Simulation summary

[r2SCAN] CdPd2Mn (P2/m, No. 10): largest atomic moment = 4.17 μB, magnetisation = 0.00 T, size of the spin polarisation at Fermi level = 0.00 %, lead of parallel spins over the best other order = -111 meV per magnetic atom
[r2SCAN] Bi2Ge2S5 (Pnma): calculated least direct gap = 1.41 eV, calculated band gap with spin-orbit coupling = 0.91 eV
[r2SCAN] AcTh2NbO8 (I-42m): shear modulus = 40 GPa, Young's modulus = 107 GPa
[r2SCAN] WAl2O6 (P321, No. 150): volume = 9.5 Å³ per atom
[r2SCAN] Be3Ir5Si2 (I4/m, No. 87), interstitial H: binding energy of one added H atom = -1.52 eV, volume that one added H atom takes up = 3.4 Å³, change of the cell's net moment with one H atom added = 0.00 μB
[DD-r2SCANH with spin-orbit coupling] In4SbAsP2 (I-42m): calculated band gap = 0.61 eV
[r2SCAN] GdRu2Si (Cmcm), (100) surface: surface energy = 1.86 J/m²
[r2SCAN] MgHfN2 (I41/amd), interstitial H (remark: in a cell of 24 atoms, may include the filling of a band): binding energy of one added H atom = -1.71 eV
[r2SCAN] Mo2VB4 (Immm, No. 71) (remark: the magnetic order is undecided): magnetic moment = 0.00 μB per atom
[r2SCAN] KC2HO2N10·H2O (P21/c): bulk modulus = 18 GPa
[r2SCAN] (21-31) Hf6ON2 surface (P-31m, No. 162): surface energy = 2.02 J/m²
[PBEsol, with faces that a learned potential relaxed and DFT didn't] YBC (Cmcm): formation energy of a 5 nm particle, from slabs that a learned potential relaxed and DFT didn't = -0.337 eV per atom
[r2SCAN+rVV10] Li2KCs2SiSe2 (P-42m, No. 111): volume = 29.4 Å³ per atom
[r2SCAN] Ta3TiSi2 (Cmmm, No. 65): bulk modulus = 208 GPa
[r2SCAN] Mg2Gd3Si3O11N (F222, No. 22): formation energy = -3.18 eV per atom
[r2SCAN+rVV10] (13-41) Sc6AuLiI12 surface (R-3, No. 148): surface energy = 0.32 J/m²
[HSE06] RbTaTeO6 (P-31c): formation energy = -1.93 eV per atom
[r2SCAN] Ir2Nb7B10 (Cmmm, No. 65): bulk modulus = 291 GPa
[r2SCAN+rVV10] Ta3Zn2Tl3O14 (R-3m, No. 166): formation energy = -2.05 eV per atom
[G0W0 with spin-orbit coupling] Sb2SeS2 (R-3m, No. 166): calculated band gap = 0.70 eV; vs experiment: Sb2SeS2 (alloy, Pnma): band gap = 1.42 eV (film, optical transmission)
[r2SCAN] AlMo3Ti2 (P-3m1, No. 164): volume = 15.5 Å³ per atom
[r2SCAN] Ga3Pt3Y2 (Im-3m, No. 229): magnetic moment = 0.00 μB per atom
[r2SCAN] GaTi4As (P-6m2, No. 187): volume = 15.6 Å³ per atom
[r2SCAN+rVV10] Nb2TiS6 (P3m1, No. 156): formation energy = -1.32 eV per atom